Computed values

| Crystal | Space group | System | Functional | Result | expt. |
|---|---|---|---|---|---|
| AuGaS₂ | I4̄2m | - | SevenNet-l3i5 (machine-learned potential) | bulk modulus B_0 25 GPa | - |
| MoSi2-type Zr₂Pd | I4/mmm | +1.5% shear strain between [110] and [001] | HSE06 | lowest ω_opt(Γ) (< 0 if imaginary) 112.0 1/cm | - |
| HfNbC | R3m | on the lattice of TiNbC | r²SCAN | ⟨d_NN⟩ 2.158 Å; average distance from the Hf site to its 3 nearest neighbors 2.205 Å | - |
| Nb₈Ni₃Ru | C2/m | -1% biaxial strain in the (001) plane | r²SCAN | lowest ω_opt(Γ) (< 0 if imaginary) 88.31 1/cm | - |
| WCrB₂ | Amm2 | - | AM05 | N(E) within ~0.2 eV of E_F 0.579 states/eV per atom; mean magnitude of the group velocity on the Fermi surface 4.128 10⁵ m/s | - |
| Ag₅H₄F | C2/m | - | r²SCAN | average distance from the Ag site to its 6 nearest neighbors 2.291 Å | - |
| SnSi3 | P-3m1 | +3% uniaxial strain along [0001] | GFN1-xTB (tight binding) | strain energy E_s 8.496 meV atom⁻¹; uniaxial stress (tension positive) 3.601 GPa | - |
| Tl₂ZnF₄ | I4/mmm | - | PET-MAD-S 1.6 (machine-learned potential) | lowest ω_opt(Γ) (< 0 if imaginary) 36.41 1/cm | - |
| Cd₃Zn₂S₄Se | R3m | -0.5% uniaxial strain along [11-20] | r²SCAN | atomic volume 23.6 Å³ per atom | - |
| delafossite InCuO₂ | R3̄m | - | PET-OMAD-S (machine-learned potential) | atomic volume 13.7 Å³ per atom | volume = 13.60 Å³/atom (diffraction) |
| Cu₂In₄SbPSe₄ | C222 | - | N12-SX | theoretical direct gap E_g,dir 0.444 eV | - |
| CsK₂I₃ | P3̄m1 | - | N12 | bulk modulus B_0 10 GPa | - |
| CuGeAsTe | R3m | - | r²SCAN | formation enthalpy -0.06 eV per atom | - |
| LaInO3 | P63/mmc | at 16 GPa | PBEsol0 | theoretical direct gap E_g,dir 5.053 eV | - |
| CsRbCa2AsSb | P4mm | - | r²SCAN | low-frequency dielectric constant 11.0 | - |
| rhombohedral BaTiO3 | R3m | +2.4% biaxial strain in the (0001) plane | r²SCAN | atomic volume 13.6 Å³ per atom | unstrained BaTiO3 (R3m): volume = 12.85 Å³/atom (diffraction) |